Computed values

orthorhombic tin telluride (space group Pnma, #62), at 3 GPa by rev-vdW-DF2 -> atomic volume 29.3 Å^3/atom [experiment: SnTe (Fm-3m) at ambient pressure: volume 31.55 Å³/atom (diffraction)]